DFT results

Q: What does LAK give for AlCuAgPt (#47) (remark: doubtful: it includes the strain energy of another functional's geometry)?
A: The formation energy is -0.3 eV per atom.

Task: estimate the TM result for CuAgTa (#129).
Answer: density of states within about 0.2 eV of the Fermi level 0.437 states/eV per atom

Task: estimate the GGA-PBEsol result for Ni5Te8 (#12).
Answer: density 8.050 g/cm³, mean distance to the nearest neighbour 2.579 Å, lattice constant a 10.42 Å, lattice constant b 7.726 Å, lattice constant c 8.500 Å and β of the conventional cell 127.6 °

Task: estimate the r²SCAN result for BaSbAsO6 (#162).
Answer: formation energy -2.0 eV per atom

Q: What does PBEsol+D3(BJ) give for Rb2KCu3Bi2 (R-3m)?
A: The electron effective mass is 0.21 electron masses.

Task: estimate the r²SCAN result for Al2CuIr4Mn (#123) (at the lattice parameters of MnIr4CuGa2).
Answer: mean distance to the nearest neighbour 2.599 Å and mean distance from the Al site to its 8 nearest neighbours 2.604 Å

Q: What does HSE06 give for chalcopyrite CuBSe2 (I-42d) (at 6 GPa)?
A: The electron effective mass is 0.38 electron masses.

Q: What does SOGGA give for ordered Sn0.2Ge0.8S (#71)?
A: The volume is 20 Å³ per atom.

Q: What does WC give for Ge2ZrSnO6 (#123)?
A: The volume is 13 Å³ per atom.

In the lab, N2 (Pa-3) shows an optical gap of 8.5 eV (film, 6 K, VUV absorption).
Task: estimate the HSE06+D3 result for N (nitrogen) (#12).
Answer: calculated smallest direct gap 9.711 eV

Q: What does GGA-PBEsol give for CsGeBiI6 (#162)?
A: The formation energy is -0.8 eV per atom.

Q: What does rVV10 give for C6H14N4O6 (#14) ((100) plane strained biaxially by +3%) (remark: doubtful)?
A: The hole mass (harmonic mean over directions) is 5.750 m_e.

Task: estimate the HSEsol result for Mg5CdSe6 (#156).
Answer: calculated band gap 2.6 eV

Q: What does rev-vdW-DF2 give for Sr2SI2 (#164) (remark: without LO-TO splitting)?
A: The highest zone-center phonon is 216 cm⁻¹.

Task: estimate the GGA-PBEsol result for Zn3V2O8 (C2/m).
Answer: electron effective mass 2.42 electron masses

When C24H12 (P21/c) at ambient pressure is measured, the volume is 9.92 Å³/atom (diffraction).
Task: estimate the r²SCAN+D3(BJ) result for coronene (C24H12) (at a pressure of 3 GPa).
Answer: volume 8 Å³ per atom

Q: What does GGA-PBEsol give for U2Hf (P6/mmm)?
A: The density of states within about 0.2 eV of the Fermi level is 1.760 states/eV per atom and the mean Fermi velocity is 2.097 10⁵ m/s.

Task: estimate the SevenNet-l3i5 (machine-learned potential) result for Ag2SbGaSe4 (#39).
Answer: highest zone-centre vibration of the computed cell 249.0 cm⁻¹ and energy relative to the I-4 order 20.36 meV/atom

Task: estimate the r²SCAN+rVV10 result for CoSr2Ge (#160).
Answer: volume 30 Å³ per atom

Measurements on Cd3AsCl3 (Pnma) find a volume of 26.93 Å³/atom (diffraction).
Task: estimate the PET-OMAD-S (machine-learned potential) result for Cd3AsCl3 (#6).
Answer: volume 31 Å³ per atom

Task: estimate the LDA result for GeTiO4 (#5).
Answer: electron effective mass 3.30 electron masses

Task: estimate the GGA-PBEsol result for ZnLu3N (#123).
Answer: elastic constant C33 145.0 GPa, elastic constant C44 72.11 GPa, Poisson's ratio (Hill average) 0.259, longitudinal speed of sound in a polycrystal 3.917 km/s, transverse speed of sound in a polycrystal 2.235 km/s and elastic Debye temperature 279.4 K

Experiment gives MgTe (F-43m) a = 6.42 Å (zincblende). Experiment gives MgTe (wurtzite, P63mc) a density of 3.85 g/cm³.
Task: estimate the HSE06 result for B3 magnesium telluride.
Answer: lattice constant a 6.458 Å, density 3.746 g/cm³, mean distance to the nearest neighbour 2.796 Å, shortest distance from Te to its first shell of neighbours 2.796 Å and longest distance from Te to its first shell of neighbours 2.796 Å

Task: estimate the GGA-PBEsol result for PdPtSi (#38) (uniaxial [100] strain of +1.5%).
Answer: density of states within about 0.2 eV of the Fermi level 0.216 states/eV per atom, energy relative to the unstrained cell 0.787 meV/atom and uniaxial stress, positive in tension 1.056 GPa